Mo2S3Se in P-3m1 (P-3m1 ordering, 20% unlike pairs) was studied in r²SCAN+rVV10 (remark: doubtful: it includes the strain energy of another functional's geometry), where its ΔH_f equals -1.0 eV atom⁻¹. Li2PdAl in F-43m was studied in PBEsol, where its ΔH_f equals -0.5 eV atom⁻¹. Within SevenNet-l3i5 (machine-learned potential), CdAl2SnO6 in P-6m2 is found to have a ΔH_f of -1.6 eV atom⁻¹. Pb3ZnS3Se in Pm was studied in PBEsol+D3(BJ) (remark: doubtful: it includes the strain energy of another functional's geometry), where its ΔH_f equals -0.4 eV atom⁻¹. PbSn4Se5 in I4/mmm was studied in r2SCAN, where its ΔH_f equals -0.5 eV atom⁻¹. NbW2MoS8 in Pmm2 was studied in PBE+D3(BJ), where its ΔH_f equals -1.0 eV atom⁻¹. Within PBEsol, HgMgSe2 in P3m1 (P3m1 order with 25% unlike pairs) is found to have a ΔH_f of -0.7 eV atom⁻¹. Mg3Al2SnO8 in Cm was studied in MACE-MPA-0 (machine-learned potential), where its ΔH_f equals -2.7 eV atom⁻¹. Within PBE, TlBGaAl2As5 in R3m (remark: doubtful: it includes the strain energy of another functional's geometry) is found to have a ΔH_f of 0.0 eV atom⁻¹. Within PET-MAD-S 1.6 (machine-learned potential), Ta2Nb3VN6 in P3m1 is found to have a ΔH_f of -1.3 eV atom⁻¹. Within PBE, Pb2ZrTiO6 in P4/mmm (started as Pmmm) is found to have a ΔH_f of -2.4 eV atom⁻¹. Within PBE, BiFeAl2O6 in R3 (remark: not the ground state; doubtful: it includes the strain energy of another functional's geometry) is found to have a ΔH_f of -1.9 eV atom⁻¹. Within SevenNet-0 (machine-learned potential), Ga6AsSb5 in P3m1 is found to have a ΔH_f of -0.2 eV atom⁻¹. Within LDA, K6TaNbO16 in C2 (remark: doubtful: it includes the strain energy of another functional's geometry) is found to have a ΔH_f of -1.7 eV atom⁻¹. Cd4Te3S in Cm was studied in r2SCAN, where its ΔH_f equals -0.6 eV atom⁻¹. Within LDA, Hg2AsI in P3m1 (remark: doubtful: it includes the strain energy of another functional's geometry) is found to have a ΔH_f of -0.1 eV atom⁻¹. SrTiZn6Ge3 in P-6 was studied in PET-MAD-S 1.6 (machine-learned potential), where its ΔH_f equals -0.2 eV atom⁻¹. Ga4P2AsSb in R3m was studied in PBE+D3(BJ) (remark: doubtful: it includes the strain energy of another functional's geometry), where its ΔH_f equals -0.2 eV atom⁻¹. SbGaAlN3 in Cc was studied in LDA (remark: doubtful: it includes the strain energy of another functional's geometry), where its ΔH_f equals -0.6 eV atom⁻¹. Within LDA, lithium thioantimonate (Li3SbS4) in I-43m (remark: doubtful: it includes the strain energy of another functional's geometry) is found to have a ΔH_f of -0.8 eV atom⁻¹. hafnium silicate (HfSiO4) in C2 was studied in PBE, where its ΔH_f equals -3.1 eV atom⁻¹. When HfSiO4 (I41/amd) is measured, the formation enthalpy is -2050 kJ/mol (powder, 298 K, drop solution calorimetry). LaAl3C3 in P6_3/mmc was studied in PET-MAD-S 1.6 (machine-learned potential), where its ΔH_f equals -0.3 eV atom⁻¹. Within PET-OMAD-S (machine-learned potential), Zr3Sn3N8 in P-6 is found to have a ΔH_f of -0.6 eV atom⁻¹. Hf2GeSiO8 in I-4 was studied in PBEsol (remark: doubtful), where its ΔH_f equals -3.0 eV atom⁻¹. VNbC in P3m1 was studied in PBEsol, where its ΔH_f equals -0.5 eV atom⁻¹. zinc pyroarsenate (Zn2As2O7) in C2/m was studied in PBE, where its ΔH_f equals -1.3 eV atom⁻¹. ScCu2AlO4 in C2/m was studied in WC (remark: doubtful: it includes the strain energy of another functional's geometry), where its ΔH_f equals -2.2 eV atom⁻¹. Within vdW-DF-C09, SrCaZr2O6 in I-42m (remark: doubtful: it includes the strain energy of another functional's geometry) is found to have a ΔH_f of -3.6 eV atom⁻¹. Within r2SCAN, anatase hafnia in I4_1/amd is found to have a ΔH_f of -3.9 eV atom⁻¹. As measured, HfO2 (phase not stated) has a formation enthalpy of -271.5 kcal/mol, or -3.924 eV/atom (298 K). Within r2SCAN, CsRbGeI6 in F-43m (remark: doubtful: it includes the strain energy of another functional's geometry) is found to have a ΔH_f of -1.1 eV atom⁻¹. Within PBE, TaNb2WC4 in R3m is found to have a ΔH_f of -0.4 eV atom⁻¹. Within PET-OMat-S (machine-learned potential), CuSe3 in P4/mmm (remark: doubtful: it includes the strain energy of another functional's geometry) is found to have a ΔH_f of 0.1 eV atom⁻¹.